DFT results

compound  symmetry  method  result  lab value
Na3Bi2PuS6  C2/m  r²SCAN  me* (DOS) 6.9 mₑ; effective conduction band density of states (300 K) 4.5e+20 cm^-3; separation between the lowest conduction band and the next one of the same spin 0.01 eV; hole density-of-states effective mass 23 mₑ; effective density of states at the valence band edge at room temperature 2.8e+21 cm^-3; energy separation to the next valence band of the same spin 0.20 eV  -
ScPtGe  P-62m  r²SCAN  nearest-neighbour bond length d(Pt–Ge) 2.60 Å; nearest-neighbour bond length d(Sc–Pt) 2.78 Å  -
LaCo2Cu  R3m  r²SCAN  nearest-neighbour spacing d(Co–Co) 2.36 Å; nearest-neighbour bond length d(Co–Cu) 2.43 Å; nearest-neighbour bond length d(La–Co) 2.91 Å  -
KTlTcBr6  P-31c  r2SCAN+rVV10 shifted to the HSE06 gap  refractive index at 589 nm (E ⊥ c) 2.37; RI at 589 nm (along c) 2.42  -
B1 TaC  -  r²SCAN  bulk modulus B0 341 GPa  bulk modulus 344 GPa (room-temperature experiment of Brown et al. 1966)
Y3MgN  Pmmm  r²SCAN  DOS(EF) 0.61 per eV per atom  -
CsMgMoCl6  P312  r2SCAN+U+rVV10  me* in the ab plane 9.9 mₑ; electron effective mass along [001] 8.5 mₑ  -
LiGdPo2  R-3m  r2SCAN+rVV10 shifted to the HSE06 gap  theoretical E_onset − Eg 0.50 eV; photon energy at which the direct absorption coefficient reaches 10 μm⁻¹ 2.38 eV; optical absorption coefficient for vertical transitions at a wavelength of 589 nm 5.8 per μm; maximum theoretical PV efficiency for a 0.5-micrometer-thick absorber (direct absorption only) 19.5 %  -
RbMnZnH6  P-6m2  r²SCAN  average Bader charge of Rb 0.83 e; average Bader charge of Mn 0.91 e; average Bader charge of Zn 0.77 e; average Bader charge of H -0.42 e  -
BiTiTeO6  P-31c  r2SCAN shifted to the HSE06 gap  RI (long-wavelength limit) 3.06; electronic dielectric constant 9.35; optical anisotropy Δn in the long-wavelength limit 0.343; Δn(589 nm) 0.749; photon energy at which the direct absorption coefficient reaches 1 μm⁻¹ 0.97 eV; theoretical E_onset − Eg 0.30 eV  -
NbVW6  P4/mmm  r²SCAN  stiffness coefficient c11 447 GPa; stiffness coefficient c12 227 GPa; stiffness coefficient c13 185 GPa; stiffness coefficient c33 488 GPa; stiffness coefficient c44 111 GPa; stiffness coefficient c66 154 GPa  -
MgMn2(PO4)2F2  P1  r2SCAN+U  F 2p PDOS per atom integrated over occupied states 5.7; normalized first moment of the occupied F 2p projected density of states about the VBM -4.28 eV  -
Zr2Sb  Pnma  r²SCAN  enthalpy of formation -0.74 eV atom⁻¹  -
C15H16N2O3S  P-1  r2SCAN with spin–orbit coupling  spin-orbit-induced spin splitting in the valence band 0.00 meV; spin-splitting coefficient αVB 0.00 eV Å; spin splitting of the conduction band 0.00 meV; spin-splitting parameter α of the conduction band 0.00 eV Å  -
BiMoO4F  P21/c  r²SCAN  conduction-band effective mass 1.50 mₑ  -
Mo2Ni6P3  Pmmn  r²SCAN  volume-normalised absorption cross-section of a small spherical particle in water over 400–700 nm 15 μm²/μm³; volume-normalised absorption cross-section of a small spherical particle in water over 700–1350 nm 4.6 μm²/μm³  -